RPBE run on Al2InP3 (P3m1, no. 156), neutral aluminum vacancy defect (VAl) (site 2 of 2), cell size N_atoms = 24 (remark: doubtful: the moment doesn't fit the electron count, so bands are partly filled on this k-mesh) finished: total spin moment per cell = 0.899 μB, maximum site-projected spin moment = 0.405 μB
PBE run on GeMoO4 (Cmmm, no. 65), (010) face, 13.4 Å slab (remark: not the ground state; doubtful) finished: magnetic moment = 0.24 μB per atom
PBEsol run on cadmoselite (CdSe), (11-20) face, 4.3 Å slab finished: calculated band gap = 2.16 eV; vs experiment: bulk CdSe (P63mc): band gap = 1.8 eV (0 K)
LDA run on Br2PRbTi (P-6m2, no. 187), neutral copper interstitial (Cu_{i}), 35-atom supercell, elemental reference states (remark: doubtful: it includes the strain energy of another functional's geometry) finished: defect formation enthalpy ΔHf = -0.39 eV
r2SCAN run on GeSc2SeTe3 (Imm2, no. 44), (100) face, 8.7 Å slab (remark: doubtful: it includes the strain energy of another functional's geometry) finished: surface energy σ = 0.21 J m-2
PBE run on CdZn4S5 (R3m) finished: calculated band gap = 1.87 eV; vs experiment: CdZn4S5 (alloy, F-43m): band gap = 3.25 eV (film, 190 nm, optical absorption)
PET-MAD-S 1.6 (machine-learned potential) run on Si6TaW2 (Fmmm, no. 69), neutral silicon on the tungsten site (SiW), 27-atom supercell, elemental reference states finished: defect formation enthalpy ΔHf = 3.85 eV
PBE run on CO4Si (C222_1, no. 20), (110) face, 4.5 Å slab finished: average distance from each atom to its closest neighbor = 1.440 angstrom, geometric slab thickness excluding atomic radii = 2.231 angstrom, shortest interatomic distance = 1.378 angstrom
PBEsol run on ordered Sn0.5Si0.5O2 (Cmmm, no. 65), (010) face, 9.8 Å slab finished: electron affinity = 5.78 eV
PBE run on t-O2Zr, zirconium-site yttrium (YZr), 1-in-8 replacement finished: total spin moment per cell = 0.954 μB, maximum site-projected spin moment = 0.078 μB
LDA run on GeHfO4 (Cmmm, no. 65), (100) face, 9.8 Å slab finished: IP = 8.01 eV
PW91 run on Ir2Zn11 (I-43m) (remark: doubtful: it includes the strain energy of another functional's geometry) finished: E_f = -0.17 eV/atom
TPSS run on tetragonal SiS2 (I-42d), (110) surface, 9.5 Å film (remark: doubtful: it includes the strain energy of another functional's geometry) finished: surface energy σ = 0.54 J m-2
HSE06@PBE run on ordered AlP0.2As0.8 (Imm2, no. 44), (100) face, 4.0 Å slab finished: electron affinity = 3.43 eV
SCAN run on SnGe6C (P3m1) finished: electronic density of states near the Fermi level (within about 0.4 eV) = 0.064 states/eV per atom
LDA run on O2V(R), (100) face, 6.9 Å slab finished: vacuum work function = 6.00 eV; vs experiment: VO2 (P21/c): work function = 4.81 eV
HSE06@PBE run on Bi2Sb2SeTe5 (Pm, no. 6), sheet, 1 monolayer (remark: doubtful) finished: electron affinity = 4.10 eV
PBEsol run on Mo3Ni (Pm-3m, no. 221), (111) face, 4.4 Å slab finished: electronic density of states near the Fermi level (within about 0.2 eV) = 1.107 states/eV per atom
r2SCAN run on CdPbSSe (I-4m2, no. 119) finished: me* = 0.25 mₑ
HSEsol run on 3R-MoSSe (R3m), sheet, 2 layers (remark: doubtful) finished: IP = 6.21 eV
PBE run on AgCl6CsKSc (F-43m, no. 216), silver-site mercury (HgAg), 1-in-4 replacement (remark: doubtful) finished: substitution energy E_sub = 0.98 eV
r2SCAN run on RhZr2 (I4/mcm, no. 140), (101) face, 8.4 Å slab finished: electronic density of states near the Fermi level (within about 0.2 eV) = 1.159 states/eV per atom
PBEsol run on TaWMo (I4mm), Nb substituting for W, 20% Nb finished: electronic density of states near the Fermi level (within about 0.4 eV) = 0.483 states/eV per atom
PBEsol run on BGaSb2 (R3m, no. 160), (11-20) face, 4.0 Å slab finished: average distance from each atom to its closest neighbor = 2.298 angstrom, geometric slab thickness excluding atomic radii = 2.942 angstrom, shortest interatomic distance = 2.180 angstrom
HSE06 run on Mo3WS4Se4 (R3m), sheet, 1 layer finished: calculated minimum direct band gap = 2.033 eV
r2SCAN run on AlNi (P4/mmm, no. 123) (remark: doubtful) finished: volume = 11.7 Å³/atom; vs experiment: AlNi (Pm-3m): volume = 11.96 Å³/atom (diffraction)
LDA run on rhombohedral Br3Cr, sheet, number of layers: 2 finished: IP = 6.25 eV
r2SCAN run on AgW2 (Fmmm, no. 69) finished: volume = 16.3 Å³/atom
PBE run on Al2PAs (R3m) finished: elastic constant C13 = 37.62 GPa, elastic constant C33 = 148.8 GPa, elastic constant C44 = 38.12 GPa, Poisson's ratio from the Hill-averaged bulk and shear moduli = 0.258, empirically predicted hardness HV = 6.509 GPa, longitudinal wave velocity of the polycrystalline aggregate = 6.650 km/s
PBE run on CIn2S (R3m, no. 160), (11-20) face, 5.8 Å slab finished: surface energy σ = 0.81 J m-2
LDA run on InN3ScY, (010) film, around 7 Å in thickness, indices relative to the ordered structure's axes finished: electron affinity = 3.15 eV
PBEsol run on Al3Pt2 (P-3m1, no. 164), (10-10) face, 7.3 Å slab finished: electronic density of states near the Fermi level (within about 0.2 eV) = 0.273 states/eV per atom